Simulation summary

compound	space group	case	theory	remark	result	lab value
Li2NiIn	F-43m	-	DFT-r2SCAN	-	minimum plasma energy over polarizations 6.62 eV; ratio of the two largest principal plasma energies (smaller/larger) 1; fraction of incident solar radiation absorbed by a flat surface 28 %; visible light transmission (VLT) at 10 nm film thickness 36 %; plasmonic FOM (−Re ε/Im ε) at 532 nm 0.49; optical reflectivity at a wavelength of 532 nm 57 %	-
B2CrRh2Ti	P-62m	-	DFT-r2SCAN	-	average volume per atom 11 A^3/atom	-
GaAlN2	P3m1	-	r2SCAN+rVV10	-	computed Kane parameter Ep for the transition across the lowest direct bandgap 7.85 eV	-
CrB-type BV	Cmcm	(0 1 0) slab	DFT-PBEsol	-	vacuum work function 3.9 eV	-
TiNb4C4	C2/m	-	DFT-r2SCAN	-	ΔHf -0.8 eV atom⁻¹	-
AsBi12O20	I23	-	DFT-r2SCAN	-	net magnetization 0.0 Bohr magnetons per atom	-
In6Se7	P2_1/m	-	r2SCAN+rVV10	-	average volume per atom 26 A^3/atom	In6Se7 (P21): volume = 25.55 Å³/atom (diffraction)
AlO3Sc	R3c	(0001) slab	DFT-r2SCAN	may be polar	surface energy 2.0 J/m^2	-
Sr6CdHf(BO3)6	R-3	-	DFT-HSE06	-	computed energy gap 5.8 eV	-
AlCoMg30O32	P4/mmm	-	r2SCAN+U	-	ΔHf -3.0 eV atom⁻¹	-
Mg2PdSr	Cmcm	-	DFT-r2SCAN	-	net magnetization 0.0 Bohr magnetons per atom	-
pyrochlore Y2Ge2O7	Fd-3m	-	DFT-r2SCAN	-	εs 17	-
In2Se5	C2/m	-	DFT-HSE06	-	computed energy gap 1.4 eV	-
AlCrFe2	F-43m	-	DFT-r2SCAN	-	ρ 6.27 g/cm^3; formation energy ΔEcp relative to the most competing phases 136 meV per atom; energy of cohesion 4.14 eV atom⁻¹; Fermi-level density of states 0.84 per eV per atom	-
Fe2O5Sr3	Immm	-	DFT-HSE06	-	computed energy gap 2.1 eV	-
O6SrV2	Pnma	-	r2SCAN's bands fitted to HSE06's (with spin-orbit coupling)	-	HSE06 band gap of the underlying bands, including spin–orbit coupling 4.32 eV	-